CsAgCdS2 [Cmme] / r²SCAN+rVV10 / formation energy: -0.9 eV per atom
orthorhombic Ir5Zn2GeB2 [Pmmm] / DFT-r2SCAN / volume: 13 Å³ per atom
tetragonal La3Si6N11 [P4bm] / DFT-r2SCAN / computed band gap: 3.5 eV
monoclinic BaGeP2S6 [P21] / DFT-r2SCAN / computed band gap: 2.8 eV
HgZn2Se2Br2 [P-4m2] / r²SCAN+rVV10 / hole mass in the heaviest direction: 4.77 mₑ / holes' distance to the next band at their edge: 0.00 eV / electrons' least distance to the next band, among the states near their edge: 2.12 eV / holes' least distance to the next band, among the states near their edge: 0.00 eV / mean electron mass within the layers: 0.18 mₑ
zinc blende GaN / DFT-r2SCAN / computed least direct gap: 2.17 eV [measured: band gap = 3.23 eV (zincblende, direct, modulated photoreflectance)]
Sr2NCl [R-3m] / r²SCAN+rVV10 / density: 4.11 g/cm³ / energy above competing phases: -100 meV/atom / cohesive energy: 4.25 eV/atom
OsAl [Pm-3m] / DFT-r2SCAN / formation energy: -0.4 eV per atom [measured: formation enthalpy = -77 kJ/mol (powder, direct synthesis calorimetry)]
hexagonal NaBaAg [P-6m2] / DFT-r2SCAN / density: 4.18 g/cm³ / energy above competing phases: 108 meV/atom / cohesive energy: 2.06 eV/atom / states at Fermi level: 0.44 per eV per atom
monoclinic LaTi2O5F [Cm] / DFT-r2SCAN / volume: 13 Å³ per atom
tetragonal NbZn2Ga [I4/mmm] / DFT-r2SCAN / net magnetic moment: 0.0 μB per atom
rhombohedral LiMoAsO6 [R3] / DFT-HSE06 / computed band gap: 3.2 eV
hexagonal BaAuP [P63/mmc] / r²SCAN+rVV10 / density: 7.98 g/cm³ / cohesive energy: 4.23 eV/atom / states at Fermi level: 0.08 per eV per atom
orthorhombic CsReO4 [Pnma] / DFT-r2SCAN / formation energy: -2.1 eV per atom [measured: formation enthalpy = -1076 kJ/mol (298 K)]
orthorhombic La2CoCuI [Amm2] / DFT-r2SCAN / largest atomic moment: 1.37 μB / magnetisation: 0.00 T / size of the spin polarisation at Fermi level: 0.0 % / lead of parallel spins over the best other order: -4.6 meV per magnetic atom
hexagonal CsTaTe3 [P63/mmc], wavelength: 633, thickness: 10 / r²SCAN, from the optical spectrum / plasma energy of the free electrons: 1.04 eV